formula; symmetry; case; method; remark; result; lab value
CuAu-ordered In0.5Ga0.5P; -; -; AM05; -; hole mass (harmonic mean over directions) 0.168 m_e; -
InGaAlP3; P3m1; -; r2SCAN+D3(BJ); -; "transverse speed of sound in a polycrystal 3.454 km/s; elastic Debye temperature 408.9 K"; -
CsAu; Pm-3m; -0.5% biaxial strain in the (001) plane; DFT (PBEsol); -; bulk modulus 16 GPa; -
B3N2As; I-4m2; -1% uniaxial strain along [100]; GFN1-xTB (tight binding); -; theoretical band gap 2.97 eV; -
KLaTe2; R-3m; -; DFT (LDA); -; formation energy -1.46 eV/atom; -
ScAuGe; P63mc; +1% biaxial strain in the (0001) plane; PET-OMAD-S (machine-learned potential); -; volume 18.4 Å³/atom; unstrained ScAuGe (P63mc): volume = 18.34 Å³/atom (diffraction)
rutile ruthenium(IV) oxide; -; biaxial ε_∥ = +3%, (001) plane; DFT (PBEsol); -; "lattice constant a 4.600 Å; lattice constant c 3.016 Å; density 6.925 g/cm³; mean distance to the nearest neighbour 1.968 Å; shortest distance from Ru to its first shell of neighbours 1.968 Å; longest distance from Ru to its first shell of neighbours 1.981 Å"; "unstrained RuO2 (tetragonal, P42/mnm): density = 6970 kg/m³ (298 K); unstrained RuO2 (tetragonal, TiO2 type, P42/mnm): a = 4.519, c = 3.116 Å"
β-MgPd3; -; -; SevenNet-0 (machine-learned potential); -; volume 15.7 Å³/atom; -
β-cobalt aluminide; -; -; DFT (PBEsol); -; resistivity at 300 K 3.8 μΩ cm; resistivity = 14 μΩ cm (295 K)
cubic potassium antimonide; -; -; DFT (PBEsol); -; lowest optical phonon at the zone centre (negative if imaginary) 61.95 cm⁻¹; -
MgBeSe2; P3m1; -; DFT (PBEsol); -; hole mass (harmonic mean over directions) 0.529 m_e; -
cubic zinc telluride; -; biaxial ε_∥ = -3.6%, (001) plane; Stillinger-Weber (force field); -; volume 27.5 Å³/atom; unstrained ZnTe (F-43m): volume = 28.22 Å³/atom (diffraction)
3C-silicon carbide; -; -; DFT (PBEsol); -; volume 10.4 Å³/atom; volume = 10.35 Å³/atom (diffraction)
MoH2; Fm-3m; -; PET-MAD-S 1.6 (machine-learned potential); -; bulk modulus 200 GPa; -
ZrWC2; P-6m2; -; DFT (PBE); -; "density of states within about 0.2 eV of the Fermi level 0.174 states/eV per atom; mean Fermi velocity 5.028 10⁵ m/s"; -
WVC2; P-6m2; -; DFT (PBE); -; volume 10.0 Å³/atom; -
LiBPbO4; I-4; -; DFT (PBEsol); -; long-wavelength refractive index (mean over directions) 2.151; -
Pb2SnS3; I4/mmm; -; MACE-MPA-0 (machine-learned potential); -; volume 26.5 Å³/atom; -
cubic indium(III) phosphide; F-43m; biaxial ε_∥ = -1%, (111) plane; DFT (r2SCAN); -; volume 25.3 Å³/atom; unstrained InP (F-43m): volume = 25.27 Å³/atom (diffraction)
AlB2-type TiB2; P6/mmm; +2% biaxial strain in the (0001) plane; PET-OMat-S (machine-learned potential); without LO-TO splitting; highest zone-center phonon 809 cm-1; -
NbRh; P63/mmc; -; DFT (PBEsol); -; volume 17.5 Å³/atom; NbRh (P4/mmm): volume = 15.38 Å³/atom (diffraction)
HgCdS2; P3m1; -; DFT (PBEsol); -; "density 6.228 g/cm³; mean distance to the nearest neighbour 2.534 Å; lattice constant a 4.149 Å; lattice constant c 6.746 Å; mean distance from the Cd site to its 4 nearest neighbours 2.530 Å"; -
shandite Ni3Sn2S2; -; under uniaxial strain of -2.4% in the [0001] direction; MACE-MPA-0 (machine-learned potential); -; "energy relative to the unstrained cell 3.390 meV/atom; uniaxial stress, positive in tension -2.812 GPa"; -
NbN; P-62m; -; DFT (PBEsol); -; resistivity at 300 K 15.8 μΩ cm; NbN (δ, cubic, B1 (rock-salt), Fm-3m): resistivity = 60 μΩ cm